crystal  symmetry  case  method  remark  result  observed
MgS  P63mc  -  DFT-LDA  -  conduction-band effective mass 0.25 m0  -
Fe3Pt2Ni3  P-4m2  -  DFT (PBEsol)  -  near-Fermi-level density of states (DOS, window half-width ≈ 0.2 eV) 0.974 states/eV per atom; degree of spin polarisation around E<sub>F</sub> -59.33 %; largest on-site spin moment 2.841 μ_B  -
Hf2VN3  P2/m  -  DFT (PBEsol)  -  net magnetization 0.22 μ_B/atom  -
Zr<sub>3</sub>Ti<sub>3</sub>C<sub>2</sub>N<sub>4</sub>  Cm, No. 8  +1% [010] uniaxial strain  PET-MAD-S 1.6 (machine-learned potential)  -  strain energy 1.173 meV atom⁻¹; σ<sub>uniaxial</sub> (tensile > 0) 3.507 GPa  -
ordered SnS<sub>0.5</sub>Se<sub>0.5</sub>  -  2D form  HSE06@PBE  -  ionisation energy 4.65 eV  -
ZrMoN<sub>2</sub>  R-3m, No. 166  -  PET-OMat-S (machine-learned potential)  -  atomic volume 11.0 A^3/atom  -
Mo<sub>2</sub>SSe<sub>2</sub>Te  P3m1, No. 156  biaxial ε<sub>∥</sub> = -0.8%, (0001) plane  MACE-MPA-0+D3(BJ) (machine-learned potential)  without LO-TO splitting  highest-frequency Γ mode without LO–TO splitting 418 cm^-1  -
diamond-cubic Ge  Fd-3m  -  rev-vdW-DF2  -  K<sub>0</sub> 60 GPa  bulk modulus = 76.8 GPa
Sc<sub>2</sub>YAlO<sub>6</sub>  R3, No. 146  -  DFT (PBE)  doubtful: it includes the strain energy of another functional's geometry  enthalpy of formation -3.34 eV/atom  -
FeSn2  Fmmm  -2% uniaxial strain along [001]  DFT (PBE)  -  lattice parameter a 5.224 Å; unit-cell parameter b 9.309 Å; c 9.328 Å; density 8.588 g/cm3; average nearest-neighbor distance 2.734 Å; minimum distance from Sn to its nearest neighbors 2.793 Å  -
K<sub>2</sub>TaNbO<sub>6</sub>  R3m, No. 160  pressure: 4 GPa  revPBE  -  conduction-band effective mass 0.48 m0  -
MgGe<sub>3</sub>O<sub>4</sub>  Amm2, No. 38  -  rev-vdW-DF2  -  enthalpy of formation -1.55 eV/atom  -
InAlSe<sub>3</sub>  Cm, No. 8  -  PBE+D3(BJ)  -  atomic volume 23.8 A^3/atom  -
Tl<sub>4</sub>Ga<sub>4</sub>S<sub>3</sub>Se<sub>5</sub>  P3m1, No. 156  biaxial ε<sub>∥</sub> = -2%, (0001) plane  PBE+D3(BJ)  -  hole effective mass (harmonic mean over directions) 0.527 m0; strain energy 6.101 meV atom⁻¹; mean in-plane stress σ<sub>∥</sub> (positive = tensile) -1.856 GPa  -
L12 MnZn<sub>3</sub>  -  -  DFT-LDA  not the ground state; doubtful  total energy with respect to the P63/mmc structure -37.06 meV atom⁻¹  -
rutile-type silica  -  -  DFT (r2SCAN)  -  theoretical minimum direct energy gap 5.958 eV  optical gap = 8.75 eV (single crystal, 290 K, optical absorption threshold)